DFT results

When ZrSe2 (Fm-3m, #225) is calculated with PBE+D3(BJ), the mean magnitude of the group velocity on the Fermi surface is 3.349 10⁵ m/s and the energy difference ΔE with respect to the P42/nmc phase is 56.40 meV per atom.
We ran PBE+D3(BJ) on monoclinic BaBiO3 (C2/m, #12) and found that its volume is 16.8 Å^3/atom. In the lab, it shows a volume of 16.51 Å³/atom (diffraction).
We ran PET-OMat-S (machine-learned potential) on Co3Sn3Si (Cm, #8) and found that its Hill-averaged shear modulus G_H is 40.63 GPa, its Young's modulus E in the Hill approximation is 106.4 GPa, its Poisson's ratio ν_H in the Hill approximation is 0.309, its polycrystalline longitudinal sound velocity is 4.335 km s⁻¹, its polycrystalline shear wave velocity is 2.279 km s⁻¹ and its Debye temperature from elastic constants is 295.0 K.
When AgBiV4O12 (P-1, #2) (+3% uniaxial strain along [010]) is calculated with PET-OMAD-S (machine-learned potential), the volume is 14.9 Å^3/atom.
When WMo3S8 (Pmm2, #25) is calculated with GFN1-xTB (tight binding) (remark: doubtful: it relaxed to a cell whose proportions differ from the given one's by over 8%), the lowest zone-center optical phonon frequency (negative if imaginary) is 21.60 cm^-1.
We ran DFT-PBE on Re2Al (I4/mmm, #139) and found that its volume is 14.4 Å^3/atom.
We ran DFT-PBE on HfV3O8 (P-4m2) and found that its ΔH_f is -2.45 eV/atom.
When HfZr5C3N3 (Cm, #8) is calculated with DFT-r2SCAN, the volume is 12.5 Å^3/atom.
When Mo4SeTe7 (P3m1, #156) is calculated with DFT-r2SCAN, the calculated bandgap energy is 0.53 eV.
When cubic Co3O4 is calculated with DFT-PBE, the calculated bandgap energy is 0.34 eV.
When InGa5N5Sb (P3m1) is calculated with MACE-MPA-0 (machine-learned potential), the Hill-averaged shear modulus G_H is 24.42 GPa, the Young's modulus E in the Hill approximation is 65.35 GPa, the C11 is 175.6 GPa, the C12 is 64.53 GPa, the C13 is 12.95 GPa and the C33 is 108.7 GPa.
When Ta2WTiSi4 (Pmm2, #25) is calculated with optB88-vdW (remark: doubtful: it includes the strain energy of another functional's geometry), the ΔH_f is -0.17 eV/atom.